Computed values

cubic AgNi4Se8 in F-43m, under uniaxial strain of +2.4% in the [111] direction, other dimensions fixed by DFT-HSE06 -> DOS within ~0.4 eV of E_F 0.425 states/eV per atom, strain-induced change in total energy 3.598 meV per atom, uniaxial stress (tension positive) 2.350 GPa
monoclinic BiCuBaS3 in P21/m, under uniaxial strain of +1.5% in the [010] direction, other dimensions fixed by DFT-r2SCAN -> strain-induced change in total energy 1.645 meV per atom, uniaxial stress (tension positive) 1.509 GPa
rhombohedral ScMg2SbO6 in R3 by SevenNet-0 (machine-learned potential) -> formation enthalpy -2.54 eV/atom
rhombohedral TaBiBa2O6 by HSE06@PBE -> theoretical E_gap 3.66 eV; vs lab value: TaBiBa2O6 (R-3): band gap = 3.2 eV (film, 40 nm, optical absorption)
CuSbS in Pmn21, on the lattice of CuSbSe by DFT-PBEsol -> DOS within ~0.2 eV of E_F 0.338 states/eV per atom
tetragonal TiAlAgTe4 in I-4, fixed AgAlSnTe4 cell by PBEsol+DMFT -> theoretical E_gap 0.74 eV
trigonal InBPSb in P3m1 by BEEF-vdW -> volume per atom 22.5 Å^3/atom
triclinic SnBi2TeSe4 in P1 by DFT-PBEsol -> mass density 6.210 g/cm^3, average nearest-neighbor distance 2.655 Å, a-axis length 6.251 Å, b-axis lattice constant 7.077 Å, c 7.255 Å, average Bi-site bond length (3 nearest neighbors) 2.845 Å
triclinic C7H7IN2S in P-1, at 2 gigapascals by r²SCAN+D3(BJ) -> average electron effective mass 2.66 m0
trigonal ZrP2O6H2 in P-3m1, +1.6% (0001) biaxial strain by r²SCAN+D3(BJ) -> average electron effective mass 0.96 m0
monoclinic In6N2P3Sb in Pm by PET-OMat-S (machine-learned potential) -> volume per atom 23.8 Å^3/atom
D019 InNi3, at 4 gigapascals by r²SCAN+rVV10 -> DOS within ~0.2 eV of E_F 0.834 states/eV per atom, degree of spin polarisation around E_F -61.53 %, largest on-site spin moment 0.319 Bohr magnetons
monoclinic Zr2TiHfO2 in Cm by DFT-r2SCAN -> mass density 8.175 g/cm^3, average nearest-neighbor distance 2.237 Å, a-axis length 10.20 Å, b-axis lattice constant 6.370 Å, c 7.498 Å, conventional-cell β 132.7 deg
Sc4NiIn3 in P4/mmm, no spin by SOGGA11 -> volume per atom 22.2 Å^3/atom
NpS2 in P4/nmm by WC -> magnetic moment 1.17 μB per atom
tetragonal PbCdSeTe in P4/nmm, at 2 gigapascals by DFT-r2SCAN (remark: doubtful) -> reflectivity at 589 nm 47.76 %, index of refraction n for 589 nm light 4.345, extinction coefficient κ (λ = 589 nm) 2.168
tetragonal Os2PO5 in I41/amd, -1% [001] uniaxial strain by DFT-r2SCAN -> DOS within ~0.4 eV of E_F 0.098 states/eV per atom, uniaxial stress (tension positive) -1.367 GPa
triclinic PdO2F2 in P-1, at 2 gigapascals by GW (G0W0 from r²SCAN) -> theoretical E_g (direct) 2.628 eV
rhombohedral NiPtTi2Si2 in R3m, +2.4% [11-20] uniaxial strain by HSE12s (remark: doubtful: the result may have an error that comes from the set-up or the analysis) -> energy at which optical absorption first reaches 10 per micrometre 1.771 eV, reflectivity at 589 nm 52.20 %, index of refraction n for 589 nm light 5.768, extinction coefficient κ (λ = 589 nm) 1.570, index of refraction n for 193 nm light 2.076, extinction coefficient κ (λ = 193 nm) 2.238
rhombohedral PtNbS2Se2 in R3m, at 3 gigapascals by r²SCAN+rVV10 -> DOS within ~0.2 eV of E_F 0.481 states/eV per atom
triclinic AuIn3O6 in P-1, at 2 gigapascals by GLLB-SC -> hole conductivity effective mass (directional harmonic mean) 1.335 m0
Fe6PtNi in P4/mmm, P4/mmm order with 67% unlike pairs by DFT-PBEsol (remark: doubtful: the cells may differ in a second way, such as a distortion that only some of them made, so their differences needn't come from the stated change) -> configurational energy (Fm-3m ordering taken as zero) -17.57 meV per atom
tetragonal MnMgSe2 in P-4m2, at 3 gigapascals by GW (G0W0 from HSE06) -> theoretical E_gap 3.18 eV
orthorhombic MgHg3CdSe5 in Imm2 by PET-MAD-S 1.6 (machine-learned potential) -> volume per atom 28.9 Å^3/atom
ilmenite CdSnO3 in R-3, +1% uniaxial strain along [11-20] by DFT-HSE06 -> theoretical E_g (direct) 2.864 eV, strain-induced change in total energy 0.735 meV per atom, uniaxial stress (tension positive) 1.824 GPa; vs lab value: unstrained CdSnO3 (ilmenite, R-3): band gap = 3.07 eV
orthorhombic BiCd2PO6 in Cmc21 by MACE-MPA-0 (machine-learned potential) -> bulk elastic modulus 91 GPa
tetragonal In2CaSb in P4/mmm, at 1.5 gigapascals by DFT-r2SCAN (remark: doubtful: the k-mesh, or the interpolation on it, may be too coarse) -> a-axis length 4.509 Å, c 5.135 Å, average nearest-neighbor distance 3.188 Å, shortest center-to-vertex distance in the In coordination polyhedron 3.188 Å, first-shell In bond distance (max.) 3.417 Å
hexagonal Ga2Co2S5 in P63/mmc by r²SCAN+rVV10 -> a-axis length 3.555 Å, c 28.84 Å, mass density 4.392 g/cm^3, average nearest-neighbor distance 2.280 Å
WSnO4 in Pnna, +2.4% shear strain between [010] and [001] by DFT-HSE06 -> strain-induced change in total energy 1.610 meV per atom, tangential stress 1.554 GPa
HgMn6Se7 in I-4m2 by PBEsol+DMFT -> theoretical E_gap 1.33 eV
cubic TiZrSrBaO6 in F-43m, +3% [001] uniaxial strain by rev-vdW-DF2 -> volume per atom 13.9 Å^3/atom
rhombohedral WMoIn2N6 in R3 by PET-OMat-S (machine-learned potential) -> volume per atom 12.4 Å^3/atom